crystal, symmetry, method, remark, result, experimental value
Mg₃Sb, No. 221, rSCAN, -, volume 22 Å^3/atom, -
Sr₂HgP₂, No. 72, PBE+D3, -, me* 0.73 m0, -
Cu₃IBr₂, No. 164, DFT-LDA, doubtful, N(E) within ~0.2 eV of EF 0.146 states/eV per atom, -
HgMg₃S₂Se₂, No. 156, WC, -, calculated Eg 1.1 eV, -
TiV3O8, Cmmm, HSE03, -, net magnetic moment μ 0.2 μB per atom, -
B2 ruthenium aluminide, No. 221, GGA-PBE, doubtful: it includes the strain energy of another functional's geometry, E_form -0.6 eV per atom, formation enthalpy -109 kJ/mol (calorimetry)
RuCu, No. 166, MACE-MPA-0 (machine-learned potential), -, volume 13 Å^3/atom, -
Li₈SrMgB₄O₁₂, No. 10, GGA-PBE, -, volume 10 Å^3/atom, -